Calculated properties

| Compound | Symmetry | Case | Functional | Remark | V/N [Å^3/atom] | measured |
|---|---|---|---|---|---|---|
| HfZr2Co3Zn3In3 | Imm2 | +1.5% biaxial strain in the (001) plane | r2SCAN+SOC | - | 16.2 | - |
| D03 Fe<sub>3</sub>Al | - | biaxially strained by +1% in the (001) plane | SCAN | - | 11.7 | - |
| ScInSb<sub>2</sub>Te<sub>6</sub> | Imm2 | - | HSE06 | doubtful: it relaxed to a cell whose proportions differ from the given one's by over 8% | 33.1 | - |
| Ti<sub>2</sub>W<sub>3</sub> | R-3m | biaxially strained by +3% in the (0001) plane | r2SCAN | - | 16.4 | - |
| ZrTi<sub>4</sub>C<sub>5</sub> | I4/m | - | PBEsol | - | 10.5 | - |
| TaNbBi2 | Pmm2 | +1% biaxial strain in the (010) plane | HSE06 | - | 22.6 | - |
| HfZrAsP | P6<sub>3</sub>mc | - | r2SCAN | - | 19.1 | - |
| WZrS<sub>2</sub>Se<sub>2</sub> | P3m1 | biaxially strained by +0.8% in the (0001) plane | GFN1-xTB (tight binding) | doubtful: it relaxed to a cell whose proportions differ from the given one's by over 8% | 20.3 | - |
| K2GaInO4 | P2/m | - | HSE06 | - | 13.3 | - |
| SnGe<sub>2</sub>Sb<sub>2</sub>Te<sub>6</sub> | R3m | pressure: 6 GPa | rVV10 | - | 28.6 | - |
| CdZn<sub>2</sub>Se<sub>3</sub> | P3m1 | pressure: 1.5 GPa | HSE06 | - | 24.4 | - |
| LiAgPbF6 | P312 | - | optB88-vdW | - | 14.5 | - |
| In<sub>2</sub>Ga<sub>2</sub>SSe<sub>3</sub> | Pm | biaxially strained by -2% in the (001) plane | rVV10 | - | 26.5 | - |
| Be<sub>2</sub>Zn<sub>3</sub>SSe<sub>4</sub> | R3m | - | r2SCAN0 | - | 19.8 | - |
| SrPt5 | P6/mmm | +1.2% biaxial strain in the (10-10) plane | r2SCAN | - | 18.9 | unstrained SrPt5 (P6/mmm): volume 18.35 Å³/atom (diffraction) |
| Sc<sub>4</sub>Au<sub>3</sub>Tl | R-3m | pressure: 3 GPa | r2SCAN | - | 19.7 | - |
| Al<sub>2</sub>ZrTi | P4mm | - | r2SCAN+rVV10 | - | 17.7 | - |
| Mg2Cd2HgTe5 | R3m | - | PBEsol | - | 34.0 | - |
| RbAg<sub>2</sub>AuS<sub>2</sub> | C2/m | - | r2SCAN+rVV10 | - | 26.5 | - |
| In<sub>2</sub>BN<sub>2</sub>P | Imm2 | - | r2SCAN | - | 14.3 | - |
| Sc<sub>2</sub>GeSb<sub>2</sub>Te<sub>7</sub> | P-3m1 | biaxially strained by -1% in the (0001) plane | rVV10 | - | 31.6 | - |
| NaBaBi | P4/nmm | - | PBEsol | - | 36.1 | NaBaBi (P-62m): volume 36.16 Å³/atom (diffraction) |
| ZrCu<sub>2</sub>Ga | Fm-3m | -2.25% [111] uniaxial strain | r2SCAN | - | 14.6 | - |
| low cristobalite (SiO<sub>2</sub>) | - | +1% [001] uniaxial strain | PBEsol | - | 15.0 | unstrained SiO2 (P41212): volume 14.27 Å³/atom (diffraction) |
| SnY3C | Pm-3m | - | AM05 | - | 22.6 | - |
| Ti<sub>2</sub>TaRh | P4/mmm | - | LAK | - | 16.7 | - |
| InGa<sub>2</sub>Al<sub>3</sub>Sb<sub>6</sub> | P3m1 | pressure: 2 GPa | PBEsol | - | 28.8 | - |
| Lu2SnN | R-3m | - | SevenNet-l3i5 (machine-learned potential) | - | 19.2 | - |
| Pb<sub>4</sub>SeTe<sub>3</sub> | Cmmm | - | PBEsol | - | 32.2 | - |
| ScRuRh<sub>2</sub>B | P4/mmm | - | OFR2 | - | 13.6 | - |
| PdAg<sub>8</sub> | I4/mmm | - | WC | - | 16.6 | - |
| BaLaAuTe<sub>3</sub> | P2<sub>1</sub>/m | - | PBEsol | - | 34.0 | - |